Crystal, Space group, System, Functional, Remark, Result, measured
PdCo8, I4/mmm, -, EAM (force field), -, bulk modulus 174 GPa, -
3R-NbS2, -, "+1% biaxial strain in the (0001) plane, other dimensions held", HSEsol, -, electronic density of states near the Fermi level (within about 0.2 eV) 0.772 states/eV per atom; average electron speed at the Fermi level 2.656 10⁵ m/s, -
NaH3N3C3O3Cl, R3m, "-2.25% biaxial strain in the (0001) plane, other dimensions held", G0W0+BSE, -, binding energy E_b of the lowest-energy direct exciton 3.623 eV; n(589 nm) with excitonic effects 1.570, -
C15 NbCr2, Fd-3m, -1.6% uniaxial strain along [001], HSE06, -, computed bandgap 0.00 eV, -
ZnYSn2, P4/mmm, -, HSEsol, without LO-TO splitting, highest optical phonon frequency at Γ 194 1/cm, -
InSb, -, -, WC, -, cell volume per atom 34.3 A^3/atom, volume 33.98 Å³/atom (diffraction)
HfTiSn2C4, P3m1, -, HSE06, -, cell volume per atom 15.2 A^3/atom, -
KGaSi, P63/mmc, -, r²SCAN, -, conduction-band effective mass 0.32 m0, -
MnPd2In, Fm-3m, "+1.5% biaxial strain in the (001) plane, other dimensions held", LDA, -, magnetization M 1.00 μB per atom, -
Ba3Ti2S7, I4/mmm, -, HSE06, doubtful, computed smallest direct gap 0.792 eV, -
CaBe5As4, P-3m1, -, LAK, -, conduction-band effective mass 0.43 m0, -
Al5P2AsSb2, R3m, -, HSE06, -, conduction-band effective mass 0.34 m0, -
Ga2Al2P3Sb, Amm2, -, PET-MAD-S 1.6 (machine-learned potential), -, ΔE_f -0.46 eV atom⁻¹, -
Sn2Ge3SeTe4, Imm2, -, HISS, doubtful: the gap is so narrow that the bands may be inverted, harmonic average of the effective mass of holes over crystal directions 0.128 m0, -
HfIrSi2, Pmn21, -, AM05, -, computed bandgap 0.00 eV, -
Sc2PtPd, P4/mmm, -, PET-OMat-S (machine-learned potential), -, minimum optical phonon frequency ω_min at the Γ point (imaginary modes negative) 74.36 1/cm, -
Fe3Al2Pb, P-3m1, -, PBEsol, -, minimum optical phonon frequency ω_min at the Γ point (imaginary modes negative) 136.6 1/cm, -
RbAgSe, P63/mmc, -, PET-OMat-S+D3(BJ) (machine-learned potential), -, minimum optical phonon frequency ω_min at the Γ point (imaginary modes negative) 43.72 1/cm, -
ScHfTi4, P-6, -, PBEsol, -, cell volume per atom 18.5 A^3/atom, -
CuGa3Sb2Se2, P-4m2, -, PBEsol+D3(BJ), -, ΔE_f -0.19 eV atom⁻¹, -
SrPdBi2O6, R3, -, r2SCAN+D3(BJ)-ATM, -, static dielectric constant ε_0 46.5, -
Zn2PAt, I-42d, -, PET-MAD-S 1.6+D3(BJ) (machine-learned potential), -, ΔE_f -0.43 eV atom⁻¹, -
NiWP2, P63/mmc, -, PBEsol, -, cell volume per atom 13.2 A^3/atom, -
FeGaO3, P63/mmc, -, r²SCAN, not the ground state, cell volume per atom 10.4 A^3/atom, -